DFT results

Crystal  Space group  Case  Functional  Result  measured
LiO6TiV2  Cm, No. 8  -  rev-vdW-DF2  largest atomic spin magnetic moment 1.438 μ_B  -
Cl4CoLi2  Cmmm, No. 65  +1.6% uniaxial strain parallel to [100]  LDA+U  largest atomic spin magnetic moment 2.614 μ_B  unstrained Cl4CoLi2 (Cmmm): ordered moment = 2.1 μB (for Co, 1.5 K, zero-field neutron powder diffraction)
GeMnO3 ilmenite  -  +2.4% (0001) biaxial strain  PBEsol  largest atomic spin magnetic moment 4.398 μ_B; mean in-plane stress σ∥ (positive = tensile) 8.290 GPa  GeMnO3 (R-3): ordered moment = 4.6 μB (for Mn, at 4.2 K, by neutron diffraction, on a powder)
Cl8CoLi6 Suzuki phase  -  -0.8% (111) biaxial strain  r²SCAN  largest atomic spin magnetic moment 2.589 μ_B  -